First-principles data

r2SCAN meta-GGA predicts that Ru₂TaGe [I4/mmm, #139] (remark: the magnetic order is undecided) has a largest atomic moment of 0.45 μB, a magnetisation of 0.18 T, a size of the spin polarisation at Fermi level of 84 % and a lead of parallel spins over the best other order of 0.0 meV per magnetic atom.
r2SCAN+rVV10 predicts that 2H-MoS₂ has a density of 4.90 g/cm³, an energy above competing phases of -258 meV/atom and a cohesive energy of 5.04 eV/atom. As measured, MoS2 (P63/mmc) has a density of 5060 kg/m³ (hexagonal, 298 K) and a cohesive energy of 5.18 eV per atom.
r2SCAN meta-GGA predicts that Pt2Al3 [P-3m1] has an energy of formation of -1.08 eV per atom. When it is measured, the formation enthalpy is -475 kJ/mol (quoted from the de Boer and Pretorius compilations).
MPB, on r2SCAN with the gap of HSE06 gives NaZn₂GaTe₄ [I4̄, #82] a shortest wavelength at which a waveguide's dispersion is anomalous of 1063 nm.